First-principles data

Q: What does r²SCAN+rVV10 give for trigonal Ca1 Ir1 O6 Pt1 in P312, trigonal?
A: The magnetization M is 0.3 μB per atom.

Task: estimate the LDA (VWN) result for TiBiSe2 in P-6m2.
Answer: magnetization M 0.1 μB per atom

Task: estimate the PBEsol+SOC result for tetragonal Cu2 Mg1 Te4 V1 in I-42m, tetragonal.
Answer: magnetization M 0.1 μB per atom

Task: estimate the r²SCAN+rVV10 result for rhombohedral F6 Fe1 Sr1 in R-3, rhombohedral.
Answer: magnetization M 0.5 μB per atom

Q: What does r²SCAN+rVV10 give for monoclinic Ac1 Cu1 F6 in C2/m, monoclinic?
A: The magnetization M is 0.0 μB per atom.

Q: What does PBEsol give for orthorhombic Fe3 Ni1 in Pmmm, orthorhombic (remark: doubtful)?
A: The magnetization M is 0.7 μB per atom.

Q: What does r2SCAN give for orthorhombic As1 Co2 Si1 Y1 in Fmm2, orthorhombic?
A: The magnetization M is 0.3 μB per atom.

Task: estimate the vdW-DF-C09 result for monoclinic Au4 Cr1 in C2/m, monoclinic (+4.5% biaxial strain in the (001) plane).
Answer: magnetization M 0.0 μB per atom

Task: estimate the r²SCAN+rVV10 result for rhombohedral Ga3 Mn1 Ni4 in R-3m, rhombohedral.
Answer: magnetization M 0.6 μB per atom

Q: What does PBEsol+SOC give for trigonal Mo1 Nb1 Se1 Te3 in P3m1, trigonal (remark: doubtful: a missing or small moment may come from starting with too little spin, or none)?
A: The magnetization M is 0.0 μB per atom.

Task: estimate the MVS result for rhombohedral Ce1 Na1 Se2 in R-3m, rhombohedral.
Answer: magnetization M 0.2 μB per atom

Task: estimate the r2SCAN result for trigonal C1 N4 V2 Zr3 in P3m1, trigonal.
Answer: magnetization M 0.3 μB per atom

Q: What does vdW-DF-C09 give for monoclinic Mn1 S4 Sn1 in P2/m, monoclinic?
A: The magnetization M is 0.5 μB per atom.

Task: estimate the HSE06 result for Mo6RuCo in Pm-3.
Answer: magnetization M 0.5 μB per atom

Q: What does WC give for Li2MoOF5 in Cm?
A: The magnetization M is 0.1 μB per atom.

Q: What does PBEsol give for trigonal Mn2 O6 Zr1 in P-31m, trigonal (at 7.5 GPa) (remark: not the ground state)?
A: The magnetization M is 0.7 μB per atom.

Q: What does PBEsol give for Ag2CrO2 in P-3m1?
A: The magnetization M is 0.5 μB per atom.

Task: estimate the AM05 result for ilmenite-type ZnMnO3.
Answer: magnetization M 0.6 μB per atom

Q: What does DSH give for tetragonal F5 Mo1 Na2 in P4/mmm, tetragonal (remark: not the ground state)?
A: The magnetization M is 0.4 μB per atom.

Task: estimate the r2SCAN result for tetragonal Mn1 Pd2 Pt1 in P4/mmm, tetragonal.
Answer: magnetization M 1.2 μB per atom

Q: What does HSE03 give for tetragonal Cu2 O4 Si1 in I-42d, tetragonal (+1.6% biaxial strain in the (001) plane)?
A: The magnetization M is 0.3 μB per atom.

Task: estimate the r2SCAN result for tetragonal Cl2 Mn1 O2 Sr2 in I4/mmm, tetragonal (+0.8% uniaxial strain along [001]).
Answer: magnetization M 0.7 μB per atom

Task: estimate the r²SCAN+SOC result for cubic Al1 Co2 Si1 in Fm-3m, cubic.
Answer: magnetization M 0.3 μB per atom

Task: estimate the r²SCAN+rVV10 result for Rb2MnI4 in I4/mmm (-1.5% biaxial strain in the (001) plane).
Answer: magnetization M 0.0 μB per atom

Task: estimate the r2SCAN result for LiLa2RuO6 in P21/c (remark: not the ground state).
Answer: magnetization M 0.3 μB per atom

Task: estimate the r²SCAN+SOC result for L12 CrPt3 (-1.5% biaxial strain in the (001) plane).
Answer: magnetization M 0.7 μB per atom
Experimentally, unstrained Cr0.25Pt0.75 (Pm-3m) has a saturation moment per atom of 0.63 μB (spontaneous magnetization).

Task: estimate the PBEsol result for tetragonal Cu1 Mn3 N1 in P-4m2, tetragonal.
Answer: magnetization M 0.0 μB per atom

Q: What does r2SCAN give for rhombohedral Er1 I6 K2 Rb1 in R3, rhombohedral?
A: The magnetization M is 0.3 μB per atom.

Q: What does WC give for orthorhombic B4 Fe2 Ni4 Pd1 Pt1 in Amm2, orthorhombic?
A: The magnetization M is 0.3 μB per atom.

Task: estimate the PBEsol result for Heusler CeAu2In.
Answer: magnetization M 0.1 μB per atom

Q: What does HSE06 give for trigonal C6 Cr1 Si2 W3 in P3m1, trigonal?
A: The magnetization M is 0.2 μB per atom.

Q: What does LDA+SOC give for cubic Au1 Rh3 in Pm-3m, cubic?
A: The magnetization M is 0.0 μB per atom.